DFT results

[HSE06 hybrid DFT] β-mercuric sulfide (F-43m), zirconium substituting for mercury (ZrHg), on 1 of 16 sublattice sites: computed widest gap near the Fermi level = 0.532 eV, computed gap between filled and empty levels = 0.000 eV [experiment: HgS (F-43m): optical gap 0.54 eV (film, absorption edge from transmission and reflection)]
[HSE06 hybrid DFT] BeP2 (beryllium diphosphide) (P2_1/c), neutral copper interstitial (Cu_i), supercell of 24 atoms: computed widest gap near the Fermi level = 1.504 eV, computed gap between filled and empty levels = 0.000 eV
[GGA-PBEsol] SrBiO3 (C2/c), Sn substituting for Bi (site 2 of 2), 1 in 8: computed widest gap near the Fermi level = 0.730 eV, computed gap between filled and empty levels = 0.000 eV
[r2SCAN meta-GGA] PbLaCsF6 (P3): computed widest gap near the Fermi level = 5.755 eV, computed gap between filled and empty levels = 5.755 eV
[rVV10] 1T-platinum(IV) sulfide (P-3m1), titanium substituting for platinum (TiPt), on 1 of 9 sublattice sites: computed widest gap near the Fermi level = 0.327 eV, computed gap between filled and empty levels = 0.327 eV [experiment: undoped PtS2 (P-3m1): band gap 0.95 eV (layer-type structure)]
[GGA-PBEsol] ordered Mg0.5Cd0.25Zn0.25Se (Cm): computed widest gap near the Fermi level = 1.525 eV, computed gap between filled and empty levels = 1.525 eV
[DD-RSH-CAM] AgCaF3 (R3c): computed widest gap near the Fermi level = 7.796 eV, computed gap between filled and empty levels = 7.796 eV
[HSE06 hybrid DFT] PbMg4Se5 (Imm2), tellurium substituting for selenium (TeSe) (next to 4 Mg), 5% Te doping: computed widest gap near the Fermi level = 2.211 eV, computed gap between filled and empty levels = 2.211 eV
[HSE06 hybrid DFT] 2H-CuScO2, platinum substituting for scandium (PtSc), on 1 of 8 sublattice sites: computed widest gap near the Fermi level = 2.020 eV, computed gap between filled and empty levels = 2.020 eV, net spin moment of the cell = 1 μB, largest spin moment on one atom = 0.557 μB [experiment: undoped CuScO2 (phase not stated): optical gap 3.3 eV]
[DD-RSH-CAM] ordered Ge0.2Si0.8O2 (F222), neutral oxygen vacancy (VO) (site 1 of 3), supercell of 30 atoms: computed widest gap near the Fermi level = 9.350 eV, computed gap between filled and empty levels = 9.350 eV
[N12-SX] Cu2ZnSnS4 (I-4): computed widest gap near the Fermi level = 1.354 eV, computed gap between filled and empty levels = 1.354 eV
[DD-r²SCANH] wurtzite-stannite Cu2MgSiS4, hafnium substituting for magnesium (HfMg), on 1 of 4 sublattice sites: computed widest gap near the Fermi level = 2.103 eV, computed gap between filled and empty levels = 1.118 eV [experiment: undoped Cu2MgSiS4 (Pmn21): optical gap 3.2 eV (at an unstated temperature, by diffuse reflectance)]
[HSE06 hybrid DFT] YVO4 (yttrium vanadate) (I4_1/amd), iridium substituting for yttrium (Ir_Y), on 1 of 6 sublattice sites: computed widest gap near the Fermi level = 3.026 eV, computed gap between filled and empty levels = 3.026 eV [experiment: undoped YVO4 (zircon, I41/amd): band gap 3.8 eV (single crystal, optical absorption and reflectance)]
[r2SCAN meta-GGA] SnZn2Si2O8 (C2/m), neutral zinc antisite on the silicon site (ZnSi), supercell of 26 atoms (remark: doubtful: the moment doesn't fit the electron count, so bands are partly filled on this k-mesh): computed widest gap near the Fermi level = 2.522 eV, computed gap between filled and empty levels = 0.000 eV
[r²SCAN+SOC] ordered In0.875Ga0.125P0.75Sb0.25 (Cm): computed widest gap near the Fermi level = 0.556 eV, computed gap between filled and empty levels = 0.556 eV
[GGA-PBEsol] Zn6SeTe5 (Pmm2), lithium substituting for zinc (LiZn) (site 1 of 4), on 1 of 12 sublattice sites: computed widest gap near the Fermi level = 1.082 eV, computed gap between filled and empty levels = 0.000 eV
[r2SCAN meta-GGA] MoSTe, tungsten substituting for molybdenum (WMo) (8-fold site) in a sheet, on 1 of 12 sublattice sites: computed widest gap near the Fermi level = 1.252 eV, computed gap between filled and empty levels = 1.252 eV
[GW (G0W0 from HSE06)] Ni2GeO4 (nickel orthogermanate) (Fd-3m), selenium substituting for nickel (SeNi), on 1 of 8 sublattice sites: computed widest gap near the Fermi level = 2.977 eV, computed gap between filled and empty levels = 2.977 eV
[HISS+SOC] SnCu2Tl2Se4 (Fmm2): computed widest gap near the Fermi level = 0.939 eV, computed gap between filled and empty levels = 0.939 eV
[r²SCAN+D3(BJ)] BiSb5Te9 (P3m1), neutral Bi-on-Sb antisite (site 1 of 5), 45-atom cell: computed widest gap near the Fermi level = 0.378 eV, computed gap between filled and empty levels = 0.378 eV
[r2SCAN meta-GGA] Ca4IrO6 (R-3c), Zr substituting for Ca (6-fold site), 1 in 16: computed widest gap near the Fermi level = 2.696 eV, computed gap between filled and empty levels = 0.000 eV
[evGW0@r²SCAN] Sc2MnTeO8 (Cmmm): computed widest gap near the Fermi level = 3.035 eV, computed gap between filled and empty levels = 3.035 eV
[optPBE-vdW] GaS2 (P-1), aluminum substituting for gallium (AlGa), on 1 of 12 sublattice sites: computed widest gap near the Fermi level = 1.131 eV, computed gap between filled and empty levels = 1.131 eV
[HSE06 hybrid DFT] Zn5Hg2Te7 (I-4m2): computed widest gap near the Fermi level = 1.192 eV, computed gap between filled and empty levels = 1.192 eV